Calculations on HfSnS2Te2 (Pm, monoclinic) with DFT-LDA yield a volume of 26.5 A^3/atom. In experiments on unstrained Sn (I4/mmm), the volume is 29.51 Å³/atom (diffraction). Calculations on body-centered tetragonal tin (I4/mmm, tetragonal) (-2.4% uniaxial strain along [100]) with DFT (PBEsol) yield a volume of 26.1 A^3/atom. In experiments on unstrained MgSiP2 (I-42d), the volume is 20.65 Å³/atom (diffraction). Calculations on chalcopyrite MgSiP2 (I-42d) (+1.5% biaxial strain in the (001) plane) with DFT (PBE) yield a volume of 21.3 A^3/atom. With MACE-MPA-0 (machine-learned potential), we obtain for ordered ZnSe0.5Te0.5 (P3m1, trigonal) (at 4 GPa) a volume of 24.9 A^3/atom. With GFN1-xTB (tight binding), we obtain for MoWS3Se (Cm, monoclinic) (+1.5% biaxial strain in the (100) plane) (remark: doubtful: it relaxed to a cell whose proportions differ from the given one's by over 8%) a volume of 18.0 A^3/atom. Experiment gives InS (Pnnm) a volume of 23.29 Å³/atom (diffraction). Calculations on InS (indium monosulfide) (P63/mmc, hexagonal) with rev-vdW-DF2 yield a volume of 26.8 A^3/atom. As measured, unstrained PbSO3 (P21/m) has a volume of 14.77 Å³/atom (diffraction). With PET-OMat-S (machine-learned potential), we obtain for PbSO3 (P21/m) (+1% uniaxial strain along [001]) a volume of 15.5 A^3/atom. Calculations on Ni9PtFeMn (P3m1, trigonal) with PET-OMat-S (machine-learned potential) yield a volume of 11.5 A^3/atom.